Calculated properties

Task: estimate the r²SCAN result for BaBi2Cd2H2Sr [P21/m] (2/2 superlattice).
Answer: strong optical absorption onset E_onset at 10 μm⁻¹ 1.690 eV, reflectance at 589 nm 44.20 %, index of refraction at 589 nm 4.630, index of refraction at 193 nm 0.848 and imaginary part of the refractive index at 193 nm 1.702

Q: What does r²SCAN give for SrNiPdGaSi [P4/nmm] (1 + 1 superlattice)?
A: The density is 6.461 g/cm³, the average distance from each atom to its closest neighbor is 2.605 Å, the unit-cell edge length a is 4.185 Å, the lattice constant c is 10.29 Å, the average nearest-neighbor distance around Pd (CN = 4) is 2.589 Å and the average nearest-neighbor distance around Ni (CN = 4) is 2.333 Å.

Task: estimate the PET-MAD-S 1.6 (machine-learned potential) result for LiPdAu [Imma] (1 + 1 superlattice).
Answer: Debye temperature from elastic constants 264.4 K

Task: estimate the GGA-PBEsol result for AsPSiZn [P-4] (2/2 superlattice).
Answer: E_form -0.23 eV per atom

Task: estimate the GGA-PBEsol result for Ge4La2PdPt [Amm2] (1/1 superlattice).
Answer: volume 20.6 Å3/atom

Q: What does HSE give for a two-dimensional crystal of ordered Sn0.5Ge0.5Te (bilayer, parallel stacking, Sn above subsurface Te)?
A: The mean density of states in a window of roughly ±0.2 eV centred on EF is 0.171 states/eV per atom.

Q: What does BLYP+U give for B4 magnesium monosulfide?
A: The electron effective mass m* is 0.27 mₑ.

Q: What does GGA-PBEsol give for W4Co [I4/m]?
A: The volume is 14.8 Å3/atom.

Task: estimate the GGA-PBEsol result for ordered Sr0.5Ca0.5F2 [P4/mmm] (1/1 superlattice).
Answer: volume 14.6 Å3/atom

Q: What does r²SCAN give for Ba2CPNBr2 [Cm]?
A: The unit-cell edge length a is 9.677 Å, the lattice constant b is 5.121 Å, the lattice constant c is 8.803 Å, the density is 3.802 g/cm³, the average distance from each atom to its closest neighbor is 2.371 Å and the β (conventional cell) is 100.2 degrees.

Task: estimate the r²SCAN result for BaMgO4 [C2].
Answer: E_form -1.79 eV per atom

Q: What does r2SCAN+rVV10 give for galena (lead monosulfide) [Fm-3m]?
A: The bulk modulus B is 61 GPa.
Experimentally, PbS (Fm-3m) has a bulk modulus of 59.3 GPa (galena).

Q: What does r²SCAN give for Al4Rh [I4/m] (remark: doubtful: the average over energy may be far from the value at the Fermi level itself, and can even change the other way)?
A: The mean density of states in a window of roughly ±0.4 eV centred on EF is 0.356 states/eV per atom.

Q: What does r²SCAN give for CrTi5 [P-62m]?
A: The density is 4.756 g/cm³, the average distance from each atom to its closest neighbor is 2.852 Å, the unit-cell edge length a is 5.034 Å, the lattice constant c is 4.636 Å and the average nearest-neighbor distance around Cr (CN = 12) is 2.874 Å.

Q: What does PET-OMAD-S (machine-learned potential) give for Ba4ZnCd [P4/nmm] (2 + 2 superlattice)?
A: The shear modulus (VRH average) is 11.89 GPa, the modulus of elasticity (Hill average) is 27.63 GPa, the νH is 0.162, the polycrystalline longitudinal sound velocity is 2.481 km s⁻¹, the aggregate shear-wave velocity VS is 1.576 km s⁻¹ and the Debye temperature from elastic constants is 148.4 K.

Task: estimate the GGA-PBEsol result for CGaHf2 [R3m].
Answer: mean density of states in a window of roughly ±0.4 eV centred on EF 0.352 states/eV per atom

Task: estimate the GGA-PBEsol result for SrLi2O2 [I41/amd] (remark: doubtful).
Answer: reciprocal of the direction-averaged inverse hole effective mass 1.659 mₑ

Task: estimate the HSE result for CoNi3Se4 [P-43m] (remark: doubtful).
Answer: calculated electronic band gap 0.00 eV

Task: estimate the HSE result for AlGaTe2 [P4/mmm] (3 + 3 superlattice).
Answer: calculated electronic band gap 0.00 eV

Q: What does GGA-PBEsol give for VPd2Pt2 [P4/n] (2 + 2 superlattice)?
A: The mean density of states in a window of roughly ±0.4 eV centred on EF is 1.095 states/eV per atom.

Q: What does PBEsol+D3(BJ) give for dipotassium peroxide [Cmce]?
A: The median photon energy hν for optical transitions is 9.319 eV.

Q: What does r2SCAN+rVV10 give for NiPtO4 [P-3m1] (1 + 1 superlattice)?
A: The electron effective mass m* is 1.13 mₑ.

Q: What does r²SCAN give for zinc-blende gallium mononitride?
A: The Vickers hardness predicted by an empirical model is 16.88 GPa, the polycrystalline longitudinal sound velocity is 7.525 km s⁻¹, the aggregate shear-wave velocity VS is 4.288 km s⁻¹ and the Debye temperature from elastic constants is 629.8 K.
In the lab, it shows a Knoop hardness of 1830 kgf/mm² (zincblende). In the lab, GaN (P63mc) shows a longitudinal speed of sound of 7.8 km/s (from the single-crystal elastic constants) and a transverse speed of sound of 4.44 km/s (from the single-crystal elastic constants). In the lab, GaN (wurtzite, P63mc) shows a Debye temperature of 600 K.

Q: What does GGA-PBEsol give for FeMn2Pb3 [Cmmm]?
A: The density is 11.34 g/cm³, the average distance from each atom to its closest neighbor is 2.717 Å, the unit-cell edge length a is 5.411 Å, the lattice constant b is 9.321 Å, the lattice constant c is 4.573 Å and the average nearest-neighbor distance around Pb (CN = 6) is 2.744 Å.

Q: What does WC give for MnSnNi6 [P4/mmm] (1 + 1 superlattice) (remark: doubtful: it includes the strain energy of another functional's geometry)?
A: The E_form is -0.11 eV per atom.

Q: What does SOGGA give for BaLu2O2 [I4/mmm]?
A: The calculated electronic band gap is 0.00 eV.

Q: What does GGA-PBEsol give for La2N2Ni2SiSn [P4mm] (1/1 superlattice)?
A: The volume is 16.3 Å3/atom.

Q: What does SOGGA give for AgBaSb [P63/mmc]?
A: The E_form is -0.77 eV per atom.

Q: What does revTPSS give for InOPZn [Pmc21] (remark: doubtful: it includes the strain energy of another functional's geometry)?
A: The E_form is -0.65 eV per atom.

Task: estimate the GGA-PBEsol result for Al3Si3Ta4 [P2/m] (1/1 superlattice).
Answer: volume 15.5 Å3/atom

Task: estimate the r2SCAN+rVV10 result for AlCoNiYZr [Pmm2] (1/1 superlattice).
Answer: mean density of states in a window of roughly ±0.4 eV centred on EF 0.879 states/eV per atom

Task: estimate the RPA@r2SCAN result for TaIr [P4/mmm].
Answer: E_form -0.63 eV per atom